Calculations on Mg4GeSiO8 in I-4 with rigid-ion Morse (force field) yield a c44 of 60.51 GPa.
With SevenNet-0 (machine-learned potential), we obtain for zinc silicon nitride (ZnSiN2) in P-6m2 a c44 of 136.9 GPa, a Poisson's ratio from the Hill-averaged bulk and shear moduli of 0.381, an aggregate compressional wave velocity VP of 7.279 km/s, a polycrystalline transverse sound velocity of 3.191 km/s and a Debye temperature (elastic) of 492.7 K.
With Stillinger-Weber (force field), we obtain for CdHgS2 in P-4m2 a c44 of 37.44 GPa, a Poisson's ratio from the Hill-averaged bulk and shear moduli of 0.286, an aggregate compressional wave velocity VP of 4.147 km/s, a polycrystalline transverse sound velocity of 2.272 km/s and a Debye temperature (elastic) of 258.0 K.
Calculations on YMoSi in P4/nmm with SevenNet-0 (machine-learned potential) (remark: doubtful: the cell is unstable against strain in DFT) yield a c44 of 34.84 GPa and a Poisson's ratio from the Hill-averaged bulk and shear moduli of 0.358.
Calculations on WMoS6 in P4/mmm with PET-OMAD-S (machine-learned potential) yield a c44 of 15.60 GPa.
Calculations on Ga2AlP2Sb in P3m1 (on the lattice of Ga2AlAs2Sb) with PET-MAD-S 1.6 (machine-learned potential) yield a c44 of 35.36 GPa, a Poisson's ratio from the Hill-averaged bulk and shear moduli of 0.193, an aggregate compressional wave velocity VP of 5.037 km/s, a polycrystalline transverse sound velocity of 3.107 km/s and a Debye temperature (elastic) of 349.8 K.
With DFT-PBEsol, we obtain for fcc iridium a c44 of 285.7 GPa, a Poisson's ratio from the Hill-averaged bulk and shear moduli of 0.240, an aggregate compressional wave velocity VP of 5.599 km/s, a polycrystalline transverse sound velocity of 3.276 km/s and a Debye temperature (elastic) of 448.3 K. When it is measured, the C44 is 270 GPa (0 K), the Poisson's ratio is 0.26, the longitudinal speed of sound is 5.38 km/s (298 K), the transverse speed of sound is 3050 m/s (fcc) and the Debye temperature is 425 K (A1).
Calculations on IrNi3Si4 in R3 with PET-OMat-S (machine-learned potential) yield a c44 of 55.56 GPa.
Calculations on SrGdCuO4 in I4mm with MACE-MPA-0 (machine-learned potential) yield a c44 of 67.71 GPa.
Calculations on YGaN2 in P4/mmm with SevenNet-0 (machine-learned potential) yield a c44 of 93.97 GPa.
With DFT-r2SCAN, we obtain for Hg3S2Se in P3m1 (remark: doubtful) a c44 of 11.98 GPa, a Poisson's ratio from the Hill-averaged bulk and shear moduli of 0.385, an aggregate compressional wave velocity VP of 3.111 km/s, a polycrystalline transverse sound velocity of 1.346 km/s and a Debye temperature (elastic) of 150.6 K.
With PET-OMat-S (machine-learned potential), we obtain for Co3Pt2Si10 in I4/mmm a c44 of 49.81 GPa, a Poisson's ratio from the Hill-averaged bulk and shear moduli of 0.348, an aggregate compressional wave velocity VP of 5.617 km/s, a polycrystalline transverse sound velocity of 2.712 km/s and a Debye temperature (elastic) of 375.7 K.